{"compound": "Sr3BaS4", "space_group": "Cmmm", "method": "DFT (LDA)", "formation energy [eV/atom]": -2.44}
{"compound": "niobium monosulfide (NbS)", "space_group": "P-6m2", "method": "DFT (r2SCAN)", "density of states within about 0.4 eV of the Fermi level [states/eV per atom]": 0.590}
{"compound": "Ni3PdV8", "space_group": "C2/m", "method": "DFT-PBEsol", "density of states within about 0.4 eV of the Fermi level [states/eV per atom]": 1.044, "shear modulus (Hill average) [GPa]": 70.16, "Young's modulus (Hill average) [GPa]": 189.8, "highest zone-centre vibration of the computed cell [cm⁻¹]": 322.6, "energy of mixing from V2Pd and V2Ni in the Fmmm structure [meV/atom]": 7.077, "Poisson's ratio (Hill average)": 0.352}
{"compound": "As2SeTeTi2", "space_group": "Imm2", "method": "DFT (LDA)", "density of states within about 0.4 eV of the Fermi level [states/eV per atom]": 0.224}
{"compound": "Al2Pt3RhY2", "space_group": "P3m1", "method": "DFT (r2SCAN)", "volume [Å³/atom]": 18.4}
{"compound": "antimony telluride (Sb2Te3)", "space_group": "Cm", "method": "rVV10", "highest zone-centre vibration of the computed cell [cm⁻¹]": 158.8}
{"compound": "CaCuF6", "space_group": "R-3", "system": "-1.6% equibiaxial strain in (0001)", "method": "PBEsol+SOC", "remark": "doubtful: the average over energy may be far from the value at the Fermi level itself, and can even change the other way", "density of states within about 0.2 eV of the Fermi level [states/eV per atom]": 0.636}
{"compound": "Au3Bi2KRb2", "space_group": "R-3m", "system": "at 3 GPa", "method": "hybrid DFT (HSE06)", "calculated band gap [eV]": 1.22}
{"compound": "FrO2Pt", "space_group": "Cmcm", "method": "DFT (r2SCAN)", "density of states within about 0.4 eV of the Fermi level [states/eV per atom]": 0.517}
{"compound": "H6IrK2Na", "space_group": "Fm-3m", "system": "+1.6% equibiaxial strain in (110)", "method": "DFT-PBEsol", "volume [Å³/atom]": 13.1}
{"compound": "AlIn2NSb2", "space_group": "P3m1", "system": "at 2 GPa", "method": "hybrid DFT (HSE06)", "density of states within about 0.2 eV of the Fermi level [states/eV per atom]": 0.115}
{"compound": "rock-salt germanium selenide", "method": "PBEsol0", "remark": "doubtful: the k-points may have missed a band edge, or a crossing of bands", "calculated smallest direct gap [eV]": 0.776, "expt.": "GeSe (Pnma): smallest direct gap 1.15 eV (single crystal, room-temperature absorption)"}
{"compound": "lithium tetrafluoroaurate (LiAuF4)", "space_group": "C2/m", "method": "DFT (r2SCAN)", "mean electronic relative permittivity": 2.563, "long-wavelength refractive index (mean over directions)": 1.601}
{"compound": "GaLiMgO3", "space_group": "Imm2", "method": "r²SCAN+rVV10", "calculated smallest direct gap [eV]": 4.252}
{"compound": "AsGa6P2Sb3", "space_group": "P3m1", "system": "under uniaxial strain of +2.4% in the [0001] direction", "method": "DFT (r2SCAN)", "mean transverse strain [%]": -0.397}
{"compound": "anatase titanium dioxide", "method": "DFT (r2SCAN)", "elastic constant C44 [GPa]": 51.43, "Poisson's ratio (Hill average)": 0.355, "longitudinal speed of sound in a polycrystal [km/s]": 8.534, "transverse speed of sound in a polycrystal [km/s]": 4.050, "elastic Debye temperature [K]": 601.7, "expt.": "TiO2 (P42/mnm): Poisson's ratio 0.28 (296 K, purity 99.6%, sample density 4.01 g/cm3); TiO2 (rutile, P42/mnm): longitudinal speed of sound 9.2 km/s (polycrystal), transverse speed of sound 5.04 km/s (isotropic polycrystalline average), Debye temperature 758 K"}